compound & space group & functional & result & observed \\
\hline
CaLa2TiO6 & R-3 & DFT (r2SCAN) & bulk modulus divided by modulus of rigidity 2.59; longitudinal speed of sound 5.92 km/s; shear wave velocity 2.99 km/s; average speed of sound 3.35 km/s; Debye temperature (ΘD) 418 K; κph,min 1.2 W/m-K & - \\
BiSc3S6 & P21/m & r2SCAN shifted to the HSE06 gap + SOC & calculated absorption onset energy minus bandgap 0.11 eV; energy at which direct absorption first reaches 10 per micrometre 2.66 eV; α at 589 nm (direct transitions only) 0.00 per μm; ideal PCE at 0.5 μm absorber thickness (direct transitions only) 16.2 % & - \\
YbSc3(BO3)4 & #2 & DFT (r2SCAN) & atomic volume 10.4 Å³/atom & - \\
V4Mo4Cr & #139 & DFT (r2SCAN) & ρλ along the worst axis 9.24 ×10⁻¹⁶ Ω m²; transport spin polarization 3 % & - \\
InTi4N2S & #187 & DFT (r2SCAN) & calculated electronic band gap 0.00 eV & - \\
YAuZn & #194 & DFT (r2SCAN) & abs. cross section per particle volume (small sphere in water, 400–700 nm) 32 μm²/μm³; abs. cross section per particle volume (small sphere in water, 700–1350 nm) 5.5 μm²/μm³ & - \\
CaScIn4O8 & #160 & DFT (r2SCAN) & color coordinate L* 33; a* (CIELAB colour) -11; CIELAB b* (+ yellow, − blue) -3; CIELAB chroma 11 & - \\
BiAlIrO6 & P-31c & r2SCAN shifted to the HSE06 gap & refractive index at 589 nm (E ⊥ c) 2.12; refractive index n in the crystallographic c direction at λ = 589 nm 1.98 & - \\
Cs3TeF8 & #121 & DFT (r2SCAN) & largest local spin moment inside an integration sphere 0.17 μB & - \\
C10H14ClMnN5O5 & #2 & r2SCAN+rVV10 & 2p-projected electron count per N site in the occupied bands 2.8; normalized first moment of the occupied N 2p projected density of states about the VBM -6.03 eV; 1s-projected electron count per H site in the occupied bands 0.5; normalized first moment of the occupied H 1s projected density of states about the VBM -7.56 eV; 3p-projected electron count per Cl site in the occupied bands 5.7; normalized first moment of the occupied Cl 3p projected density of states about the VBM -2.60 eV & - \\
Na2MgZrTe4 & #10 & r2SCAN+rVV10 & effective mass of electrons 0.41 m0 & - \\
TaW2Mo & #216 & DFT (r2SCAN) & ωp 6.92 eV; RMS Fermi velocity 8.30 ×10⁵ m/s; product of resistivity and mean free path 9.30 ×10⁻¹⁶ Ω m² & - \\
yttrium nickel borocarbide & #139 & DFT (r2SCAN) & elastic constant C11 301 GPa; elastic constant C12 146 GPa; elastic constant C13 144 GPa; elastic constant C33 283 GPa; elastic constant C44 67.4 GPa; elastic constant C66 138 GPa & C11 = 284 GPa (single crystal, 300 K, ultrasonic time of flight), C12 = 157 GPa (300 K, ultrasound), C13 = 125 GPa (single crystal, 300 K, resonant ultrasound spectroscopy), C33 = 256.1 GPa (77 K, ultrasonic phase method), C44 = 67 GPa (300 K, time of flight), C66 = 142 GPa (single crystal, 300 K, resonant ultrasound spectroscopy) \\
C17H16F2O2 & P-1 & r2SCAN+rVV10 shifted to the HSE06 gap & refractive index extrapolated to infinite wavelength 1.72; optical dielectric constant 2.94; index of refraction n for 589 nm light 1.76; long-wavelength Δn 0.324; Δn at 589 nm 0.375; Abbe number Vd 22 & - \\
CsLa2AgS4 & #63 & r2SCAN + SOC & spin splitting of the valence band 0.00 meV; linear spin-splitting coefficient for holes 0.00 eV Å; spin-orbit-induced spin splitting in the conduction band 0.00 meV; coefficient α of the linear-in-k spin splitting in the conduction band 0.00 eV Å & - \\
chromium vanadate-III & - & r2SCAN + SOC & Cr orbital moment for magnetization along the a axis -0.028 μB; orbital moment μL of Cr for b-axis magnetisation -0.027 μB & - \\
NbBi2 & #12 & r2SCAN+rVV10 & atomic volume 25.1 Å³/atom & - \\
Rb4PrHo3Se8 & #166 & r2SCAN+rVV10 & convex hull distance ΔE_hull 6 meV per atom; crystal density 5.48 g/cm^3 & - \\
NiNb3S6 & #182 & DFT (r2SCAN) & ρλ along the worst axis 264 ×10⁻¹⁶ Ω m² & - \\
Sn5TeSe4 & #12 & r2SCAN+rVV10 & color coordinate L* 85; a* (CIELAB colour) -3; CIELAB b* (+ yellow, − blue) 0.00; CIELAB chroma 3 & - \\
Ag2NiNpO6 & #148 & r2SCAN+U & size of the spin moment per silver atom with spin-orbit interaction included 0.14 μB; size of the spin moment per nickel atom with spin-orbit interaction included 1.60 μB; size of the spin moment per neptunium atom with spin-orbit interaction included 0.25 μB; total ms (with SOC) 1.04 μB per formula unit & - \\
BiNb2O6 & #12 & DFT (r2SCAN) & elastic constant C46 8.2 GPa & - \\
Sc2SnSe4 & #63 & r2SCAN shifted to the HSE06 gap & refractive index along the a axis at 589 nm 3.81; refractive index along the b axis at 589 nm 3.57; refractive index n in the crystallographic c direction at λ = 589 nm 3.50 & - \\
C9H7AgN2 & P21 & r2SCAN+rVV10 & convex hull distance ΔE_hull 214 meV per atom; cohesive energy (E_coh) 5.14 eV/atom; crystal density 2.12 g/cm^3 & - \\
CaVF7 & #11 & DFT (r2SCAN) & elastic constant C44 35.1 GPa; elastic constant C55 25.4 GPa; elastic constant C66 20.1 GPa; elastic constant C15 12.1 GPa; elastic constant C25 -10.3 GPa; elastic constant C35 23.5 GPa & - \\
Na2Au2ThTe4 & #12 & r2SCAN + SOC & Eg (r2SCAN+SOC) 0.31 eV & - \\
BaGa2B2O7 & #63 & hybrid DFT (HSE06) & calculated minimum direct band gap 6.06 eV; calculated band gap with SOC 6.03 eV & - \\
AgMn3O8 & #12 & r2SCAN+U & mean net atomic charge of Ag from Bader analysis 1.09 e; mean net atomic charge of Mn from Bader analysis 2.02 e; mean net atomic charge of O from Bader analysis -0.89 e & - \\
C12H20CoN6O8S2 & C2/m & r2SCAN+rVV10 & me* (DOS) 4.1 m0; effective density of states for electrons at room temperature 2.1e+20 cm⁻³; gap to the next-higher conduction band in the same spin channel 0.12 eV; separation between Ec↑ and Ec↓ 0.00 eV; mh 24 m0; hole DOS mass mdh 6.6 m0 & - \\
barium tetraphosphate & #2 & DFT (r2SCAN) & elastic constant C24 6.0 GPa; elastic constant C25 -0.6 GPa; elastic constant C26 8.8 GPa; elastic constant C34 -10.0 GPa; elastic constant C35 -10.4 GPa; elastic constant C36 6.7 GPa & - \\
Pd2Cu3Zn & C2/m & DFT (r2SCAN) & atomic volume 13.0 Å³/atom & - \\
ZrNi2Pt & #63 & DFT (r2SCAN) & zz component of the Zr electric-field-gradient tensor in its principal axis system -3.14 ×10²¹ V/m²; Zr-site field-gradient asymmetry parameter 0.32; Zr quadrupolar coupling magnitude 13.4 MHz; frequency of the uppermost Zr NQR line 3.93 MHz; zz component of the Ni electric-field-gradient tensor in its principal axis system 2.93 ×10²¹ V/m²; Ni-site field-gradient asymmetry parameter 0.73 & - \\